DFT results

Within PBEsol, Ga2In2BAs5 (space group Cm, no. 8) (remark: doubtful: the gap is so narrow that the bands may be crossed or inverted) is found to have a calculated band-gap energy of 0.08 eV.
Within HSE06+D3(BJ), 1T-TiTe2 (space group P-3m1) (+1% uniaxial strain along [11-20]) is found to have a volume of 24.6 Å^3/atom. As measured, unstrained TiTe2 (P-3m1) has a volume of 26.76 Å³/atom (diffraction).
Within r2SCAN+rVV10, Ga6SeTe8 (space group P3m1, no. 156) is found to have a volume of 26.2 Å^3/atom.
tetragonal calcium titanate (space group I4/mcm, no. 140) (uniaxially strained by -1.5% along [001]) was studied in HSE06, where its calculated minimum direct energy gap equals 3.832 eV, its hole effective mass mh* harmonically averaged over directions equals 1.718 mₑ, its strain energy equals 2.803 meV atom⁻¹ and its uniaxial stress (tension positive) equals -5.191 GPa. Experimentally, unstrained CaTiO3 (orthorhombic perovskite, Pnma) has a smallest direct gap of 3.5 eV (Gamma-Gamma, approximate).
CoPdAu2In (space group P3m1) (-2% uniaxial strain along [0001]) was studied in r²SCAN, where its average strain perpendicular to the loading direction equals 0.695 %.
Cd12MgGd3 (space group P-6m2, no. 187) was studied in PET-OMat-S (machine-learned potential), where its wavenumber of the lowest-lying optical phonon at the Brillouin zone centre (negative if imaginary) equals 29.75 cm⁻¹.
HgIr7 (space group Fm-3m, no. 225) was studied in PET-OMAD-S (machine-learned potential), where its heat of formation equals 0.24 eV atom⁻¹.
Within MS1, PdPt5Ta4 (space group P4/mmm, no. 123) (remark: doubtful: it includes the strain energy of another functional's geometry) is found to have a heat of formation of -0.63 eV atom⁻¹.